FeS [I4̄m2] | DFT (r2SCAN) (remark: doubtful: it relaxed to a cell whose proportions differ from the given one's by over 8%) | net magnetization: 0.00 Bohr magnetons per atom
NiO [R3̄m], uniaxial strain ε = +2.4% along [0001] | DFT (PBEsol) | unit cell dimension a: 2.896 Å | unit-cell edge length c: 7.260 Å | mass per unit volume: 7.054 g/cm3 | mean NN distance: 2.064 Å | minimum first-shell distance around Ni: 2.064 Å | longest Ni bond length in the first coordination shell: 2.064 Å; vs measured: unstrained NiO (NaCl type, rhombohedrally distorted, R-3m): a = 4.18 Å; unstrained NiO (trigonal, R-3m): density = 6.853 g/cm³ (300 K, X-ray density)
Al3N2P [P3m1] | DFT (PBE) | electronic density of states near the Fermi level (within about 0.2 eV): 0.112 states/eV per atom | modulus of rigidity (Hill average): 60.73 GPa | E_Hill: 156.7 GPa | elastic tensor component C11: 198.1 GPa | elastic tensor component C12: 62.09 GPa | elastic tensor component C13: 80.88 GPa
BaGe₂P₂ [I4/mmm] | PW91 | E_form: -0.36 eV per atom
Sr₂TiSnO₆ [Fm3̄m] | DFT (r2SCAN) (remark: doubtful) | average electron effective mass: 3.28 m₀
TaSnS2 [P63/mmc] | DFT (PBE) | unit cell dimension a: 3.340 Å | unit-cell edge length c: 17.69 Å | mass per unit volume: 7.069 g/cm3 | mean NN distance: 2.576 Å; vs measured: a = 3.306, c = 17.442 Å (powder X-ray diffraction), density = 7.31 g/cm³ (density from cell, neutron powder diffraction)
Sr2Mn2O5 [Pbam], -1.5% biaxial strain in the (010) plane | DFT (r2SCAN) (remark: not the ground state; doubtful) | calculated VBM–CBM gap: 0.20 eV
MoWN₂ [P3m1], biaxially strained by -1% in the (101̄0) plane | PET-OMAD-S (machine-learned potential) | strain energy Es: 3.533 meV per atom | mean biaxial stress (tension positive): -5.923 GPa
Pb₂LaNbO₆ [C2/m] | MACE-MPA-0 (machine-learned potential) | modulus of rigidity (Hill average): 38.06 GPa | E_Hill: 101.0 GPa | polycrystalline Poisson's ratio ν (Hill average): 0.327 | longitudinal sound velocity vl (polycrystalline): 4.369 km/s | speed of sound (shear waves, polycrystal): 2.217 km/s | Debye temperature from elastic constants: 294.1 K
BaGeO₂S [P4/mmm] | DFT (PBE) (remark: doubtful) | electronic density of states near the Fermi level (within about 0.2 eV): 0.235 states/eV per atom
TiSnTe₄ [P3̄m1] | DFT (PBEsol) | electronic density of states near the Fermi level (within about 0.4 eV): 0.581 states/eV per atom
WTiO₄ [Cmmm] | DFT (PBEsol) | K0: 256 GPa
Li₂Co₃NbO₈ [P6₃mc], uniaxial strain ε = +2.4% along [112̄0] | PET-OMat-S (machine-learned potential) | strain energy Es: 3.496 meV per atom | axial stress under uniaxial loading (tensile positive): 4.824 GPa
ScB₅N₆ [Amm2] | PBE+D3(BJ) | average electron effective mass: 0.68 m₀
Zn₅S₂Te₃ [R3m], uniaxial strain ε = -0.75% along [11̄00] | Stillinger-Weber (force field) | mean atomic volume: 24.9 Å³/atom
TiCrCSi [R3m], P = 6 GPa | DFT (PBE) | electronic density of states near the Fermi level (within about 0.2 eV): 0.933 states/eV per atom | avg. Fermi velocity vF: 2.337 10⁵ m/s
stannite CuZn₂InSe₄, P = 0.5 GPa | DFT (PBE) | unit cell dimension a: 5.785 Å | unit-cell edge length c: 11.60 Å | mass per unit volume: 5.349 g/cm3 | mean NN distance: 2.468 Å
ZnSnF6 [Pm], -1.5% biaxial strain in the (100) plane | PET-OMAD-S (machine-learned potential) | mean atomic volume: 12.7 Å³/atom; vs measured: unstrained ZnSnF6 (R-3): volume = 13.55 Å³/atom (diffraction)
GeSiO₄ [P2] | DFT (PBE) | average electron effective mass: 0.52 m₀
HfV2TiO8 [Pm], at 8 GPa | rSCAN | largest local magnetic moment (spin contribution): 1.044 μB
cubic HfO2 [Fm-3m], at 6 GPa | GW (G0W0 from PBEsol) | calculated VBM–CBM gap: 5.41 eV; vs measured: HfO2 (phase not stated) at ambient pressure: band gap = 5.6 eV
Li₂VBiO₆ [R3] | DFT (PBEsol) | mass per unit volume: 5.570 g/cm3 | mean NN distance: 1.918 Å | unit cell dimension a: 5.207 Å | unit-cell edge length c: 14.09 Å | avg. NN distance at the V site (6 neighbors): 1.906 Å
cubic perovskite NiAgF₃ [Pm3̄m] | hybrid DFT (HSE06) (remark: doubtful) | calculated VBM–CBM gap: 0.00 eV
TiMoCu2 [P4mm] | DFT (PBEsol) | mean atomic volume: 13.7 Å³/atom